Computed values

We ran r²SCAN on Ba₄RhP in C2/m (-0.8% biaxial strain parallel to (001)) and found that its lattice constant a is 15.94 Å, its b lattice parameter is 4.546 Å, its unit-cell parameter c is 7.999 Å, its crystallographic density Dx is 3.957 g/cc, its mean distance to the closest neighbouring atom is 3.080 Å and its minimum distance from P to its nearest neighbors is 3.142 Å.
We ran r2SCAN+D3(BJ) on HfZrTi₂Te₈ in P2/m (ε_[100] = -2.25%, uniaxial) and found that its lattice constant a is 6.573 Å, its b lattice parameter is 3.903 Å, its unit-cell parameter c is 26.54 Å, its crystallographic density Dx is 6.763 g/cc, its mean distance to the closest neighbouring atom is 2.794 Å and its minimum distance from Zr to its nearest neighbors is 2.849 Å.
We ran r2SCAN+D3(BJ) on HfTa₂Pt₂S₁₀ in C2/m (3 GPa) and found that its lattice constant a is 12.55 Å, its b lattice parameter is 3.451 Å, its unit-cell parameter c is 13.05 Å, its crystallographic density Dx is 7.378 g/cc, its mean distance to the closest neighbouring atom is 2.399 Å and its minimum distance from Ta to its nearest neighbors is 2.396 Å.
When PdNb₂Se₆ in C2/m (-0.75% biaxial strain parallel to (100)) is calculated with r2SCAN+D3(BJ), the lattice constant a is 13.42 Å, the b lattice parameter is 3.511 Å, the unit-cell parameter c is 8.549 Å, the crystallographic density Dx is 6.533 g/cc, the mean distance to the closest neighbouring atom is 2.544 Å and the minimum distance from Nb to its nearest neighbors is 2.575 Å.
When ZrMo₂Se₈ in P3̄m1 is calculated with r2SCAN+D3(BJ), the lattice constant a is 7.569 Å, the unit-cell parameter c is 6.318 Å, the crystallographic density Dx is 4.846 g/cc and the mean distance to the closest neighbouring atom is 2.325 Å.
We ran GGA-PBEsol on Fe₃Co₂Zn₃ in R3m (3 GPa) and found that its lattice constant a is 3.992 Å, its unit-cell parameter c is 19.55 Å, its crystallographic density Dx is 8.891 g/cc, its mean distance to the closest neighbouring atom is 2.422 Å and its avg. 1NN shell distance (Zn site) is 2.520 Å.
When MnPd4Pt in C2/m (+1% biaxial strain in the (001) plane) is calculated with GGA-PBEsol, the lattice constant a is 4.786 Å, the b lattice parameter is 8.276 Å, the unit-cell parameter c is 4.708 Å, the crystallographic density Dx is 12.79 g/cc, the mean distance to the closest neighbouring atom is 2.723 Å and the minimum distance from Pt to its nearest neighbors is 2.724 Å.
When bromoform (CHBr₃) in P6₃ (1.5 GPa) is calculated with HSE06+D3, the lattice constant a is 6.169 Å, the unit-cell parameter c is 6.786 Å, the crystallographic density Dx is 3.753 g/cc, the mean distance to the closest neighbouring atom is 1.582 Å, the minimum distance from H to its nearest neighbors is 1.084 Å and the distance from hydrogen to the furthest atom in its first coordination sphere is 1.084 Å.
We ran r2SCAN+D3(BJ) on C₄H₄N₈O₂ in P2₁/c (1.5 GPa) and found that its lattice constant a is 7.479 Å, its b lattice parameter is 6.223 Å, its unit-cell parameter c is 7.524 Å, its crystallographic density Dx is 1.978 g/cc, its mean distance to the closest neighbouring atom is 1.169 Å and its minimum distance from C to its nearest neighbors is 1.073 Å. When C4H4N8O2 (P21/c) is measured, a = 7.581, b = 6.325, c = 7.891 Å (single crystal, 153 K, single-crystal X-ray diffraction, on the paper's own axes).
We ran r2SCAN+D3(BJ) on Nb₂W₂S₅Se₃ in P3m1 (3 GPa) and found that its lattice constant a is 3.308 Å, its unit-cell parameter c is 23.32 Å, its crystallographic density Dx is 7.143 g/cc, its mean distance to the closest neighbouring atom is 2.462 Å and its mean W-site bond distance (CN = 6) is 2.447 Å.
When Ruddlesden–Popper Sr3Ti2O7 in I4/mmm (-3% biaxial strain in the (110) plane) is calculated with r²SCAN, the lattice constant a is 3.889 Å, the unit-cell parameter c is 19.77 Å, the crystallographic density Dx is 5.232 g/cc, the mean distance to the closest neighbouring atom is 2.071 Å, the minimum distance from Sr to its nearest neighbors is 2.385 Å and the distance from strontium to the furthest atom in its first coordination sphere is 2.826 Å. In experiments on unstrained Sr3Ti2O7 (Ruddlesden-Popper n=2, I4/mmm), a = 3.899, c = 20.308 Å.
When TaMnIrRh in I4̄m2 is calculated with GGA-PBEsol, the lattice constant a is 3.901 Å, the unit-cell parameter c is 7.451 Å, the crystallographic density Dx is 15.55 g/cc and the mean distance to the closest neighbouring atom is 2.697 Å.
When BaAl2O4 in P6322 (-2.4% biaxial strain in the (0001) plane) is calculated with HSE, the lattice constant a is 5.084 Å, the unit-cell parameter c is 8.985 Å, the crystallographic density Dx is 4.215 g/cc, the mean distance to the closest neighbouring atom is 1.898 Å, the minimum distance from Al to its nearest neighbors is 1.737 Å and the distance from aluminum to the furthest atom in its first coordination sphere is 1.748 Å. Measurements on unstrained BaAl2O4 (P63) find a density of 3.99 g/cm³. Measurements on unstrained BaAl2O4 (hexagonal, P6322) find a = 5.218 Å (subcell; superstructure doubles a, X-ray diffraction).
We ran r²SCAN on Pb₃SeTe₂ in P3̄m1 and found that its lattice constant a is 4.537 Å, its unit-cell parameter c is 11.10 Å, its crystallographic density Dx is 8.017 g/cc and its mean distance to the closest neighbouring atom is 3.185 Å.
When BaMn₂Ge₂ in I4/mmm (-2% biaxial strain parallel to (001)) is calculated with GGA-PBEsol, the lattice constant a is 3.948 Å, the unit-cell parameter c is 12.80 Å, the crystallographic density Dx is 6.532 g/cc, the mean distance to the closest neighbouring atom is 2.581 Å, the minimum distance from Ge to its nearest neighbors is 2.388 Å and the distance from germanium to the furthest atom in its first coordination sphere is 2.388 Å. Measurements on unstrained BaMn2Ge2 (I4/mmm) find a = 4.473, c = 10.98 Å (270 K, neutron powder diffraction).
We ran r²SCAN on MgZrNi₄ in F4̄3m and found that its lattice constant a is 6.803 Å, its crystallographic density Dx is 7.390 g/cc and its mean distance to the closest neighbouring atom is 2.533 Å.
When LiTaO₂ in P6₃/mmc is calculated with r²SCAN, the lattice constant a is 2.894 Å, the unit-cell parameter c is 10.47 Å, the crystallographic density Dx is 9.612 g/cc and the mean distance to the closest neighbouring atom is 2.114 Å.
We ran r²SCAN on Zr3Fe2Cu in Cmmm (+2% biaxial strain in the (001) plane) and found that its lattice constant a is 4.633 Å, its b lattice parameter is 13.85 Å, its unit-cell parameter c is 3.111 Å, its crystallographic density Dx is 7.466 g/cc, its mean distance to the closest neighbouring atom is 2.745 Å and its minimum distance from Cu to its nearest neighbors is 2.791 Å.
We ran r²SCAN on La₂CuO₄ in Cmce (+2% biaxial strain parallel to (001)) and found that its lattice constant a is 5.417 Å, its b lattice parameter is 13.38 Å, its unit-cell parameter c is 5.340 Å, its crystallographic density Dx is 6.953 g/cc, its mean distance to the closest neighbouring atom is 2.162 Å and its minimum distance from O to its nearest neighbors is 1.906 Å. Experiment gives La2CuO4 (Cmce) a = 3.8 Å (on the paper's own axes). Experiment gives unstrained La2CuO4 (Cmce) a density of 7.03 g/cm³ (single crystal, annealed in N2).
When CrB-type VB is calculated with r²SCAN, the lattice constant a is 3.033 Å, the b lattice parameter is 8.011 Å, the unit-cell parameter c is 2.959 Å, the crystallographic density Dx is 5.704 g/cc, the mean distance to the closest neighbouring atom is 2.007 Å and the minimum distance from V to its nearest neighbors is 2.226 Å. In experiments on it, a = 3.1, b = 8.17, c = 2.98 Å (diffraction, on the paper's own axes) and the density is 5.62 g/cm³ (X-ray density).
When Co2NiAg3 in P3m1 (+2% biaxial strain in the (0001) plane) is calculated with GGA-PBEsol, the lattice constant a is 2.740 Å, the unit-cell parameter c is 12.97 Å, the crystallographic density Dx is 9.853 g/cc, the mean distance to the closest neighbouring atom is 2.588 Å, the minimum distance from Ni to its nearest neighbors is 2.377 Å and the distance from nickel to the furthest atom in its first coordination sphere is 2.740 Å.
We ran r²SCAN on In₈As₇Sb in P4̄m2 (+3.6% biaxial strain parallel to (001)) and found that its lattice constant a is 9.043 Å, its unit-cell parameter c is 5.902 Å, its crystallographic density Dx is 5.383 g/cc, its mean distance to the closest neighbouring atom is 2.682 Å, its minimum distance from As to its nearest neighbors is 2.667 Å and its distance from arsenic to the furthest atom in its first coordination sphere is 2.704 Å.
When stannite-type Ag₂ZnSnS₄ is calculated with r²SCAN, the lattice constant a is 5.481 Å, the unit-cell parameter c is 12.18 Å, the crystallographic density Dx is 4.791 g/cc and the mean distance to the closest neighbouring atom is 2.410 Å. Measurements on it find a = 5.786, c = 10.829 Å (pirquitasite, stannite type). Measurements on Ag2ZnSnS4 (pirquitasite, I-4) find a density of 4.822 g/cm³ (calculated from X-ray cell, X-ray diffraction).
We ran r²SCAN on InSb in Pmna (ε_[001] = -1.5%, uniaxial) and found that its lattice constant a is 5.860 Å, its b lattice parameter is 24.59 Å, its unit-cell parameter c is 3.111 Å, its crystallographic density Dx is 7.009 g/cc, its mean distance to the closest neighbouring atom is 3.055 Å and its minimum distance from Sb to its nearest neighbors is 3.027 Å. Experiment gives unstrained InSb (cubic -43m, F-43m) a density of 5770 kg/m³, or 5.77 g/cm³.
We ran HSE06+D3 on C₁₆H₂₈CuN₂O₂ in C2/c (-1.5% biaxial strain parallel to (100)) and found that its lattice constant a is 11.08 Å, its b lattice parameter is 9.611 Å, its unit-cell parameter c is 15.79 Å, its crystallographic density Dx is 1.365 g/cc, its mean distance to the closest neighbouring atom is 1.140 Å and its minimum distance from C to its nearest neighbors is 1.079 Å.
When C4H20Cl6Ir2O6 in P-1 is calculated with HSE06+D3, the lattice constant a is 7.134 Å, the b lattice parameter is 7.416 Å, the unit-cell parameter c is 8.592 Å, the crystallographic density Dx is 3.000 g/cc, the mean distance to the closest neighbouring atom is 1.286 Å and the minimum distance from Ir to its nearest neighbors is 2.056 Å. In experiments on C4H20Cl6Ir2O6 (P-1), a = 7.144, b = 7.488, c = 8.636 Å (single crystal, 100 K, single-crystal X-ray diffraction, on the paper's own axes).
We ran HSE06+D3 on C₆H₁₄Se₅ in C2 (3 GPa) and found that its lattice constant a is 11.74 Å, its b lattice parameter is 7.420 Å, its unit-cell parameter c is 8.071 Å, its crystallographic density Dx is 2.948 g/cc and its mean distance to the closest neighbouring atom is 1.258 Å.
We ran r2SCAN+D3(BJ) on C₄N₅S₃ in P1̄ (4 GPa) and found that its lattice constant a is 3.928 Å, its b lattice parameter is 8.061 Å, its unit-cell parameter c is 9.467 Å, its crystallographic density Dx is 2.534 g/cc, its mean distance to the closest neighbouring atom is 1.425 Å and its minimum distance from S to its nearest neighbors is 1.614 Å. In the lab, C4N5S3 (P-1) shows a = 4.446, b = 8.407, c = 9.671 Å (single crystal, 293 K, single-crystal X-ray diffraction, on the paper's own axes).
We ran GGA-PBEsol on CoNiInSb in Pmma (+1.5% biaxial strain in the (100) plane) and found that its lattice constant a is 4.914 Å, its b lattice parameter is 4.008 Å, its unit-cell parameter c is 6.897 Å, its crystallographic density Dx is 8.659 g/cc, its mean distance to the closest neighbouring atom is 2.524 Å and its minimum distance from Ni to its nearest neighbors is 2.457 Å.
When Ag₇Cu in P4/mmm is calculated with r²SCAN, the lattice constant a is 2.913 Å, the unit-cell parameter c is 15.63 Å, the crystallographic density Dx is 10.25 g/cc, the mean distance to the closest neighbouring atom is 2.812 Å, the minimum distance from Cu to its nearest neighbors is 2.675 Å and the distance from copper to the furthest atom in its first coordination sphere is 2.913 Å.
When YNiIn in P6̄2m is calculated with r²SCAN, the lattice constant a is 7.434 Å, the unit-cell parameter c is 3.767 Å, the crystallographic density Dx is 7.252 g/cc, the mean distance to the closest neighbouring atom is 2.788 Å and the minimum nearest-neighbour distance for Ni is 2.663 Å. In experiments on it, a = 7.486, c = 3.784 Å (Fe2P type).
We ran r²SCAN on Cd₂Mn₂SSe₃ in P1 (ε_[001] = +1.2%, uniaxial) and found that its lattice constant a is 4.159 Å, its b lattice parameter is 6.833 Å, its unit-cell parameter c is 7.365 Å, its crystallographic density Dx is 4.789 g/cc, its mean distance to the closest neighbouring atom is 2.526 Å and its minimum distance from S to its nearest neighbors is 2.455 Å.